First-principles data

Compound	Symmetry	System	Theory	Remark	Average volume per atom [Å³/atom]	experimental value
ZrTiO4	Cm	+2% biaxial strain in the (001) plane	rigid-ion Morse (force field)	doubtful	14.2	-
CrSi2	Fm-3m	-	r2SCAN+rVV10	-	15.2	CrSi2 (P6422): volume = 12.02 Å³/atom (diffraction)
6H-SiC	-	+4.5% biaxial strain parallel to (0001)	PBEsol	-	11.2	unstrained SiC (6-layer polytype, P63mc): volume = 10.36 Å³/atom (diffraction)
SrTiO3	R3m	-	PBEsol	-	11.8	SrTiO3 (Pm-3m): volume = 11.91 Å³/atom (diffraction)
Ag2I3	R-3c	under 8 GPa	PET-MAD-S 1.6 (machine-learned potential)	-	26.8	-
Pb2SnZrO6	P4/mmm	-	PBE	-	14.6	-
MgY2Ge2	P4/mbm	-3% biaxial strain in the (100) plane	PBEsol	-	20.9	-
Co3Ni4Cu3	P3m1	-2% biaxial strain parallel to (0001)	r2SCAN	-	10.5	-
FeSb2	Pnnm	-	PET-OMat-S (machine-learned potential)	-	20.4	volume = 20.32 Å³/atom (diffraction)
ordered Zr0.5Ti0.5N	P-6m2	-0.75% biaxial strain parallel to (0001)	SCAN	-	10.7	-
TaN	P6_3mc	-	LDA	-	12.5	TaN (P6/mmm): volume = 11.31 Å³/atom (diffraction)
PbMgSeTe	P3m1	-	PET-OMat-S (machine-learned potential)	-	36.0	-
In5Sb4Bi	R3m	-	PET-OMAD-S+D3(BJ) (machine-learned potential)	-	34.0	-
Mg3PbF8	Cmmm	-	PET-MAD-S 1.6 (machine-learned potential)	-	11.7	-
TaZrN2	P-6	-	PBEsol	-	11.9	-
Tb2VFeO6	P2_1/c	-	PBE+U	-	11.7	-
HfSnO4	Cmmm	+2% biaxial strain in the (001) plane	PBE	-	13.0	-
ScTaO4	Pmn21	-	PBE	-	19.6	-
ordered Cd0.5Zn0.5O	Pmc2_1	-	PBE+D3(BJ)	-	14.2	-
RuPtCu2Al8	C222	-1.5% biaxial strain parallel to (001)	r2SCAN	-	14.9	-
WSiC2	P6_3mc	-	PET-OMat-S (machine-learned potential)	-	11.7	-
K2AuAlI6	P4/mmm	under 6 GPa	WC	-	32.1	-
Ag5CuSn2	Pm	-	PBEsol	-	17.5	-
Hf2CSi	Pmmn	-	MACE-MPA-0 (machine-learned potential)	-	15.6	-